First-principles data

antiperovskite Co3ZnC; DFT (PBE); magnetic moment 0.21 μB per atom
Hg6PBi in P-6m2; DFT-LDA (remark: doubtful: it relaxed to a cell whose proportions differ from the given one's by over 8%); formation energy 0.25 eV per atom
Ba2TeO5 in C2/c; LAK (remark: doubtful: it includes the strain energy of another functional's geometry); formation energy -2.32 eV per atom
Cd2SSe in P4/nmm; r2SCAN+rVV10 (remark: without LO-TO splitting); highest zone-center phonon 267 cm⁻¹
CuGaOS in P3m1; SCAN; density of states within about 0.2 eV of the Fermi level 0.273 states/eV per atom; mean Fermi velocity 3.962 10⁵ m/s
ordered Ga0.5Al0.5Sb in Cm; PET-MAD-S 1.6 (machine-learned potential); elastic Debye temperature 264.3 K
Sr3VMnO8 in R3m; PBEsol+U; magnetic moment 0.15 μB per atom
Ti2Fe4SnC in P4/mmm, at 12 GPa; DFT (PBEsol) (remark: doubtful); density of states within about 0.2 eV of the Fermi level 0.271 states/eV per atom
In6P3As2Sb in P3m1, under biaxial strain of -0.5% in the (0001) plane; GFN1-xTB (tight binding); volume 28.0 Å³ per atom
ordered InGa0.5Al0.5O3 in R3, under biaxial strain of +0.8% in the (0001) plane; PBE0@PBE; computed band gap 4.00 eV
ordered Ge0.5Si0.5O2 in P63mc, external pressure of 10 GPa; DFT (PBEsol); volume 18.1 Å³ per atom
AgAlS2 in P3m1; PBE+D3(BJ); volume 18.2 Å³ per atom; vs lab value: volume = 18.14 Å³/atom (diffraction)